DFT results

PBEsol predicts that HfNbCu2Si4 (space group P4mm) has a C33 of 239.0 GPa, a C44 of 131.6 GPa, a ν_VRH of 0.225, a longitudinal wave speed cL in a polycrystal of 6.429 km s⁻¹, a polycrystalline transverse sound velocity of 3.831 km s⁻¹ and a θD from the mean sound velocity of 520.6 K.
PBEsol gives tetragonal C5 Sn4 (space group I4/m, #87) a C33 of 189.6 GPa, a C44 of 31.71 GPa, a ν_VRH of 0.323, a longitudinal wave speed cL in a polycrystal of 5.049 km s⁻¹, a polycrystalline transverse sound velocity of 2.583 km s⁻¹ and a θD from the mean sound velocity of 354.9 K.
LDA gives tetragonal indium phosphate (space group I41/amd, #141) a C33 of 420.1 GPa, a C44 of 74.56 GPa, a ν_VRH of 0.329, a longitudinal wave speed cL in a polycrystal of 6.959 km s⁻¹, a polycrystalline transverse sound velocity of 3.514 km s⁻¹ and a θD from the mean sound velocity of 532.1 K.
LC-ωPBE predicts that trigonal As2 Na2 Th1 (space group P-3m1, #164) has a C33 of 70.34 GPa, a C44 of 31.25 GPa, a ν_VRH of 0.234, a longitudinal wave speed cL in a polycrystal of 4.183 km s⁻¹, a polycrystalline transverse sound velocity of 2.466 km s⁻¹ and a θD from the mean sound velocity of 275.4 K.
PBEsol gives tetragonal Ir1 Sc4 Zn3 (space group P4/mmm, #123) a C33 of 134.8 GPa, a C44 of 72.14 GPa, a ν_VRH of 0.291, a longitudinal wave speed cL in a polycrystal of 4.987 km s⁻¹, a polycrystalline transverse sound velocity of 2.709 km s⁻¹ and a θD from the mean sound velocity of 347.2 K.
PBEsol predicts that Pd3AgCu2 (space group P4/mmm) has a C33 of 180.5 GPa, a C44 of 103.0 GPa, a Drude plasma energy ħω_p averaged over directions of 5.364 eV, an ωp (basal plane) of 5.691 eV, a direction-averaged ρλ of 10.96 10⁻¹⁶ Ω m² and a ρ0λ within the basal plane of 9.495 10⁻¹⁶ Ω m².
PBEsol predicts that YNb2Ru3 (space group P4/mmm) has a C33 of 200.8 GPa, a C44 of 57.29 GPa, a Drude plasma energy ħω_p averaged over directions of 3.887 eV, an ωp (basal plane) of 3.847 eV, a Drude ħω_p (c-axis component) of 3.966 eV and a direction-averaged ρλ of 11.78 10⁻¹⁶ Ω m².
PBEsol predicts that tetragonal Al3 Ni2 Ta1 (space group P4/mmm, #123) has a C33 of 212.7 GPa, a C44 of 128.8 GPa, a Drude plasma energy ħω_p averaged over directions of 4.756 eV, an ωp (basal plane) of 4.720 eV, a Drude ħω_p (c-axis component) of 4.828 eV and a direction-averaged ρλ of 12.72 10⁻¹⁶ Ω m².
PBEsol predicts that trigonal N3 Nb1 W1 Zr1 (space group P-3m1, #164) has a C33 of 572.9 GPa, a C44 of 116.3 GPa, a ν_VRH of 0.296, a longitudinal wave speed cL in a polycrystal of 7.042 km s⁻¹, a polycrystalline transverse sound velocity of 3.791 km s⁻¹ and a θD from the mean sound velocity of 572.4 K.
PBEsol gives MgYScNi2 (space group I-4m2) a C33 of 140.7 GPa, a C44 of 2.44 GPa and a ν_VRH of 0.437.
optB88-vdW gives trigonal Hf1 Sn1 Te6 Zr1 (space group P3m1, #156) a C33 of 28.62 GPa, a C44 of 7.30 GPa and a ν_VRH of 0.282.
HSE06 gives rhombohedral Ag2 In1 Sb2 Sn1 (space group R3m, #160) a C33 of 68.70 GPa, a C44 of 3.45 GPa, a ν_VRH of 0.450, a longitudinal wave speed cL in a polycrystal of 3.000 km s⁻¹, a polycrystalline transverse sound velocity of 0.908 km s⁻¹ and a θD from the mean sound velocity of 104.2 K.
HSE06 predicts that tetragonal Hf1 Mg3 Y2 (space group P4/mmm, #123) has a C33 of 70.49 GPa, a C44 of 62.07 GPa and a ν_VRH of 0.227.
PBEsol predicts that hexagonal C2 S1 V4 Zn1 (space group P-6m2, #187) has a C33 of 290.3 GPa, a C44 of 132.6 GPa, a ν_VRH of 0.229, a longitudinal wave speed cL in a polycrystal of 7.693 km s⁻¹, a polycrystalline transverse sound velocity of 4.563 km s⁻¹ and a θD from the mean sound velocity of 671.2 K.
PBEsol gives tetragonal Ba3 S7 Sn2 (space group I4/mmm, #139) a C33 of 106.3 GPa, a C44 of 18.68 GPa, a ν_VRH of 0.323, a longitudinal wave speed cL in a polycrystal of 4.204 km s⁻¹, a polycrystalline transverse sound velocity of 2.148 km s⁻¹ and a θD from the mean sound velocity of 241.9 K.
PBEsol gives tetragonal Ag1 Al7 Y2 (space group P-4m2, #115) a C33 of 141.2 GPa, a C44 of 21.56 GPa, a ν_VRH of 0.340, a longitudinal wave speed cL in a polycrystal of 5.431 km s⁻¹, a polycrystalline transverse sound velocity of 2.674 km s⁻¹ and a θD from the mean sound velocity of 333.1 K.
HISS predicts that tetragonal N4 W1 Zn3 (space group I-42m, #121) has a C33 of 234.9 GPa, a C44 of 100.2 GPa, a ν_VRH of 0.304, a longitudinal wave speed cL in a polycrystal of 6.030 km s⁻¹, a polycrystalline transverse sound velocity of 3.198 km s⁻¹ and a θD from the mean sound velocity of 464.0 K.
PBEsol gives tetragonal Mo1 Nb4 (space group I4/m, #87) a C33 of 300.7 GPa, a C44 of 24.95 GPa, a ν_VRH of 0.404, a longitudinal wave speed cL in a polycrystal of 5.256 km s⁻¹, a polycrystalline transverse sound velocity of 2.106 km s⁻¹ and a θD from the mean sound velocity of 276.2 K.
PBEsol gives BaCaRh2Ge2 (space group P4mm) a C33 of 24.53 GPa, a C44 of 24.06 GPa, a Drude plasma energy ħω_p averaged over directions of 3.015 eV, an ωp (basal plane) of 2.815 eV, a Drude ħω_p (c-axis component) of 3.381 eV and a direction-averaged ρλ of 19.62 10⁻¹⁶ Ω m².
HSE06 gives Pb5Sn3 (space group R3m) a C33 of 59.90 GPa, a C44 of 13.05 GPa, a ν_VRH of 0.301, a longitudinal wave speed cL in a polycrystal of 2.692 km s⁻¹, a polycrystalline transverse sound velocity of 1.436 km s⁻¹ and a θD from the mean sound velocity of 140.4 K.
PBEsol gives trigonal Cu2 Ge1 Ni2 (space group P-3m1, #164) a C33 of 279.3 GPa, a C44 of 34.76 GPa, a Drude plasma energy ħω_p averaged over directions of 6.051 eV, an ωp (basal plane) of 6.247 eV, a Drude ħω_p (c-axis component) of 5.640 eV and a direction-averaged ρλ of 7.926 10⁻¹⁶ Ω m².
PBEsol predicts that Ca2ZnAuN (space group P4/mmm) has a C33 of 148.7 GPa, a C44 of 39.06 GPa, a Drude plasma energy ħω_p averaged over directions of 4.941 eV, an ωp (basal plane) of 4.612 eV, a Drude ħω_p (c-axis component) of 5.542 eV and a direction-averaged ρλ of 11.95 10⁻¹⁶ Ω m².
BEEF-vdW predicts that rhombohedral Ag1 Cl6 Na2 Sc1 (space group R-3, #148) has a C33 of 47.98 GPa, a C44 of 8.81 GPa, a maximum phonon frequency at Γ (simulation cell) of 269.2 cm-1, a ν_VRH of 0.356, a longitudinal wave speed cL in a polycrystal of 3.751 km s⁻¹ and a polycrystalline transverse sound velocity of 1.775 km s⁻¹.
HSE06 predicts that trigonal Ge1 Pb2 Te3 (space group P-3m1, #164) has a C33 of 73.12 GPa, a C44 of 47.76 GPa, a ν_VRH of 0.217, a longitudinal wave speed cL in a polycrystal of 3.388 km s⁻¹, a polycrystalline transverse sound velocity of 2.036 km s⁻¹ and a θD from the mean sound velocity of 211.7 K.
As measured, ZrB2 (P6/mmm) has a C33 of 436 GPa (single crystal, 300 K, rectangular parallelepiped resonance), a C44 of 247.5 GPa (single crystal, 300 K), a Poisson's ratio of 0.15 (hexagonal) and a Debye temperature of 585 K. PBEsol predicts that AlB2-type zirconium diboride has a C33 of 455.8 GPa, a C44 of 265.2 GPa, a ν_VRH of 0.134, a longitudinal wave speed cL in a polycrystal of 9.635 km s⁻¹, a polycrystalline transverse sound velocity of 6.265 km s⁻¹ and a θD from the mean sound velocity of 946.6 K.
vdW-DF3-opt1 predicts that tetragonal Au4 Se1 Te1 (space group P4mm, #99) has a C33 of 31.81 GPa, a C44 of 6.71 GPa, a maximum phonon frequency at Γ (simulation cell) of 208.6 cm-1 and a ν_VRH of 0.315.
PBEsol predicts that hexagonal La1 Pt3 Zn2 (space group P6/mmm, #191) has a C33 of 292.2 GPa, a C44 of 65.79 GPa, a Drude plasma energy ħω_p averaged over directions of 4.826 eV, an ωp (basal plane) of 3.619 eV, a Drude ħω_p (c-axis component) of 6.610 eV and a direction-averaged ρλ of 14.72 10⁻¹⁶ Ω m².
PBEsol gives Zr6WPt (space group I4/mmm) a C33 of 148.6 GPa, a C44 of 56.29 GPa, a ν_VRH of 0.331, a longitudinal wave speed cL in a polycrystal of 4.393 km s⁻¹, a polycrystalline transverse sound velocity of 2.207 km s⁻¹ and a θD from the mean sound velocity of 271.6 K.
LC-ωPBE gives Cu2GaBS4 (space group I-4) a C33 of 165.0 GPa, a C44 of 72.13 GPa, a ν_VRH of 0.288, a longitudinal wave speed cL in a polycrystal of 6.488 km s⁻¹, a polycrystalline transverse sound velocity of 3.539 km s⁻¹ and a θD from the mean sound velocity of 467.1 K.
PBEsol predicts that trigonal Br6 Ga1 Ge1 Rb1 (space group P312, #149) has a C33 of 13.18 GPa, a C44 of 5.48 GPa, a ν_VRH of 0.347, a longitudinal wave speed cL in a polycrystal of 2.305 km s⁻¹, a polycrystalline transverse sound velocity of 1.116 km s⁻¹ and a θD from the mean sound velocity of 114.3 K.
PBEsol gives rhombohedral Ga1 Ir3 La2 (space group R-3m, #166) a C33 of 267.3 GPa, a C44 of 24.17 GPa, a Drude plasma energy ħω_p averaged over directions of 3.507 eV, an ωp (basal plane) of 3.584 eV, a Drude ħω_p (c-axis component) of 3.349 eV and a direction-averaged ρλ of 19.94 10⁻¹⁶ Ω m².
vdW-DF3-opt1 predicts that tetragonal In3 La1 Y2 (space group P4/mmm, #123) has a C33 of 77.65 GPa, a C44 of 46.41 GPa and a ν_VRH of 0.322.